DFT results

Q: What does PET-OMAD-S (machine-learned potential) give for MgPb2Sn2Te5 [No. 160]?
A: The modulus of rigidity (Hill average) is 20.24 GPa, the E_VRH is 52.15 GPa, the elastic constant C11 is 65.28 GPa, the elastic constant C12 is 22.57 GPa, the elastic constant C13 is 34.30 GPa and the elastic constant C33 is 57.10 GPa.

Task: estimate the MACE-MPA-0 (machine-learned potential) result for Ti2Ni3Si4 [P-3m1].
Answer: lowest zone-center optical phonon frequency (negative if imaginary) 56.32 cm⁻¹

Q: What does vdW-DF-cx give for FeIr6Al [P4/mmm] (spins parallel)?
A: The volume is 13.8 Å3/atom.

Task: estimate the HSE12s+SOC result for infinite-layer SrCuO2 [P4/mmm] (at 8 GPa).
Answer: calculated bandgap energy 0.00 eV
Measurements on SrCuO2 (Cmcm) find an optical gap of 1.42 eV (roughly, for light polarised along the Cu–O chains, at 300 K, by optical absorption and photoreflectance, on a single crystal).

Q: What does MACE-MPA-0 (machine-learned potential) give for Fe3Co4Ga [No. 123]?
A: The lowest zone-center optical phonon frequency (negative if imaginary) is 141.9 cm⁻¹.

Task: estimate the DFT (r2SCAN) result for BaAgAl3 [No. 107] (remark: without LO-TO splitting).
Answer: top zone-centre optical mode 284 cm⁻¹

Q: What does DFT (PBEsol) give for CoAg6Al [No. 123]?
A: The formation energy from the elements is 0.12 eV/atom.

Q: What does HLE17 give for Cs4IrS4 [C2/m] (+1.5% uniaxial strain along [100]) (remark: not the ground state)?
A: The largest single-site spin moment (m_max) is 1.439 μ_B.

Q: What does DFT (PBEsol) give for CaC2 [No. 139] (at a pressure of 6 GPa)?
A: The static k value is 9.0.

Task: estimate the PET-OMat-S (machine-learned potential) result for TiNb2In [P42/mmc].
Answer: volume 18.8 Å3/atom

Task: estimate the rev-vdW-DF2 result for Ga4Al4Te3SeS4 [P3m1] (-1.5% uniaxial strain along [11-20]) (remark: doubtful).
Answer: CBM effective mass 0.48 m_e

Q: What does DFT (r2SCAN) give for Sc6WO12 [No. 148] (biaxial ε∥ = +1.2%, (0001) plane) (remark: doubtful)?
A: The CBM effective mass is 5.00 m_e.